According to PET-OMat-S (machine-learned potential), Pd2Ag3 (space group P4/mmm) (remark: without LO-TO splitting) has a highest zone-center phonon frequency of 175 cm-1.

At the PBEsol level, ordered K0.5Na0.5F (space group R-3m) (remark: without LO-TO splitting) shows a highest zone-center phonon frequency of 282 cm-1.

At the PET-OMat-S (machine-learned potential) level, LiBiS2 (space group Amm2) (remark: without LO-TO splitting) shows a highest zone-center phonon frequency of 363 cm-1.

According to PBEsol, alpha-Zr (space group P63/mmc) ((0001) biaxial strain, ε = -3.6%) (remark: without LO-TO splitting) has a highest zone-center phonon frequency of 178 cm-1.

According to PBE+D3(BJ), WMoS2Se2 (space group P-6m2) ((0001) biaxial strain, ε = +0.5%) (remark: without LO-TO splitting) has a highest zone-center phonon frequency of 453 cm-1.

According to MACE-MPA-0 (machine-learned potential), TiTa2Ge2Si4 (space group C2) (remark: without LO-TO splitting) has a highest zone-center phonon frequency of 364 cm-1.

At the PBEsol level, MgInAlO4 (space group R3m) (remark: without LO-TO splitting) shows a highest zone-center phonon frequency of 704 cm-1.

At the PBEsol level, PdAl2 (space group Fm-3m) (remark: without LO-TO splitting) shows a highest zone-center phonon frequency of 283 cm-1.

According to PET-OMat-S (machine-learned potential), AgCo2Ni (space group P4mm) (remark: without LO-TO splitting) has a highest zone-center phonon frequency of 251 cm-1.

According to r²SCAN, cubic antiperovskite Ca3NSb (remark: without LO-TO splitting) has a highest zone-center phonon frequency of 326 cm-1.

At the SevenNet-l3i5 (machine-learned potential) level, NbRu2Ag (space group Fm-3m) (remark: without LO-TO splitting) shows a highest zone-center phonon frequency of 211 cm-1.

At the LDA level, TiSi (space group Cmmm) (remark: without LO-TO splitting) shows a highest zone-center phonon frequency of 370 cm-1.

At the PET-OMat-S (machine-learned potential) level, NbW3Si8 (space group Immm) (remark: without LO-TO splitting) shows a highest zone-center phonon frequency of 415 cm-1.

At the PET-OMat-S (machine-learned potential) level, Lu2Pd2Si (space group P4/mbm) (remark: without LO-TO splitting) shows a highest zone-center phonon frequency of 184 cm-1.

At the PBE level, GaN (remark: without LO-TO splitting) shows a highest zone-center phonon frequency of 657 cm-1. When it is measured, the highest zone-centre phonon is 692 cm⁻¹ (300 K, inelastic x-ray scattering).

At the LDA level, ZnZr2 (space group I4/mmm) (with the lattice vectors of AuZr2) (remark: without LO-TO splitting) shows a highest zone-center phonon frequency of 183 cm-1.

At the SevenNet-l3i5 (machine-learned potential) level, PbAl2TiO6 (space group R32) (remark: without LO-TO splitting) shows a highest zone-center phonon frequency of 780 cm-1.

According to PBEsol, ordered Ge0.375Si0.625 (space group Cmm2) ([010] axis strained uniaxially by +0.8%) (remark: without LO-TO splitting) has a highest zone-center phonon frequency of 482 cm-1.

According to PET-OMat-S+D3(BJ) (machine-learned potential), rock-salt AgBr (space group Fm-3m) (remark: without LO-TO splitting) has a highest zone-center phonon frequency of 89 cm-1. In the lab, it shows a highest zone-centre phonon of 79 cm⁻¹ (290 K, far-infrared reflection).

At the PBEsol level, WRe (space group Cmmm) ((100) biaxial strain, ε = +1%) (remark: without LO-TO splitting) shows a highest zone-center phonon frequency of 197 cm-1.

At the MACE-MPA-0+D3(BJ) (machine-learned potential) level, Sc3In2N5 (space group R-3m) (remark: without LO-TO splitting) shows a highest zone-center phonon frequency of 570 cm-1.

According to PBE, hexagonal La2O3 (space group P-3m1) (+1% biaxial strain in the (0001) plane) (remark: without LO-TO splitting) has a highest zone-center phonon frequency of 425 cm-1. Experimentally, unstrained La2O3 (P-3m1) has a highest zone-centre phonon of 408 cm⁻¹ (single crystal, Raman spectroscopy).

At the PET-OMAD-S (machine-learned potential) level, Au3In2Ag (space group C2/m) (remark: doubtful: it relaxed to a cell whose proportions differ from the given one's by over 8%; without LO-TO splitting) shows a highest zone-center phonon frequency of 166 cm-1.

According to GFN1-xTB (tight binding), InGaN2 (space group P3m1) (+2.4% uniaxial strain along [0001], other dimensions held) (remark: without LO-TO splitting) has a highest zone-center phonon frequency of 442 cm-1.